formula & space group & system & method & remark & result & observed \\
\hline
Zn2GeO4 & R-3 & on the r2SCAN structure & mBJ & - & computed band gap 4.31 eV & band gap = 4.68 eV \\
KSb & P21/c & - & vdW-DF3-opt2 & - & formation energy -0.47 eV/atom & formation enthalpy = -82.42 kJ/mol (298.15 K, National Bureau of Standards selected value) \\
Tl4Ta2S11 & P-1 & - & HSEsol & - & formation energy -0.63 eV/atom & - \\
Ir3Ge7-type molybdenum antimonide & - & - & optB86b-vdW & - & net magnetic moment 0.00 μB/atom & - \\
type-a potassium copper fluoride & - & - & LDA & - & net magnetic moment 0.00 μB/atom & - \\
MgZn2-type Ru₂Gd & - & - & r2SCAN & - & cohesive energy 5.79 eV per atom & - \\
Cs2W3O9(TeO3) & P63 & - & PBE+U & - & volume 17.1 Å³/atom & volume = 16.03 Å³/atom (296 K, diffraction) \\
akimotoite (MgSiO3) & R-3 & - & optB88-vdW & - & lattice constant a 4.772 Å; lattice constant c 13.633 Å & a = 4.72, c = 13.52 Å (ilmenite) \\
zinc blende aluminum antimonide & - & - & rVV10 & - & TO phonon at Γ 300 cm⁻¹ & zone-centre TO phonon = 39.5 meV, or 319 cm⁻¹ (single crystal, 300 K, p-type, infrared reflectivity) \\
NaFeO2 & Pna21 & - & vdW-DF2 & - & lattice constant a 5.797 Å; lattice constant b 7.098 Å; lattice constant c 5.504 Å & a = 5.672, b = 7.136, c = 5.377 Å (diffraction, on the paper's own axes) \\
alpha-sodium iridate & - & - & r2SCAN & - & spin moment of Ir 0.45 μB & ordered moment = 0.22 μB (single crystal, for Ir, single-crystal neutron diffraction) \\
InRbS₂ & C2/c & r2SCAN+rVV10 optimized structure & HSE06 & - & computed least direct gap 3.28 eV & - \\
1T-zirconium diselenide & - & - & PBEsol & - & lattice constant a 3.729 Å; lattice constant c 6.139 Å & a = 3.77, c = 6.16 Å (1T) \\
tephroite (manganese orthosilicate) & - & - & LAK & - & elastic constant C33 255 GPa; elastic constant C44 50.6 GPa; elastic constant C66 42.3 GPa & - \\
AuNb₃ & Pm3̄n & - & HSE06+D3 & - & volume 16.8 Å³/atom & volume = 17.73 Å³/atom (diffraction) \\
Sn₅Ba & P6/mmm & - & r2SCAN & - & longitudinal speed of sound 2.95 km/s; transverse speed of sound 1.46 km/s; Debye temperature 151 K & Debye temperature = 182 K (roughly, from the low-temperature heat capacity, on a single crystal) \\
LiN₃ (lithium azide) & C2/m & - & AM05 & - & bulk modulus 30 GPa & bulk modulus = 19.1 GPa (equation of state) \\
Ga₄Pb₄GeS₁₂ & P4̄2₁c & - & OFR2 & - & lattice constant a 12.700 Å; lattice constant c 6.095 Å & a = 12.673, c = 6.128 Å \\
orthorhombic calcium stannate & - & - & LAK & - & volume 12.7 Å³/atom & volume = 12.42 Å³/atom (diffraction) \\
spherocobaltite (cobalt carbonate) & - & - & PBE+U & - & formation energy -1.58 eV/atom & formation enthalpy = -713 kJ/mol (298 K) \\
BaV₂O₆·H₂O & P2₁2₁2₁ & - & PBEsol, Reuss's bound, as under hydrostatic pressure & - & bulk modulus 31 GPa & - \\
TlPbI₃ (thallium lead iodide) & Cmcm & r2SCAN+rVV10 optimized structure & PBE0 & - & computed least direct gap 3.43 eV & band gap = 2.23 eV (powder, 295 K, diffuse reflectance) \\
chalcopyrite silver gallium telluride & - & - & rev-vdW-DF2 & - & computed band gap 0.13 eV & band gap = 1.32 eV \\
W₅B₂₁ & P6₃/m & - & r²SCAN+rVV10 & in the model cell's axes, which needn't be the real crystal's & elastic constant C11 645 GPa; elastic constant C12 111 GPa; elastic constant C13 149 GPa; elastic constant C33 563 GPa; elastic constant C44 274 GPa; elastic constant C66 267 GPa & - \\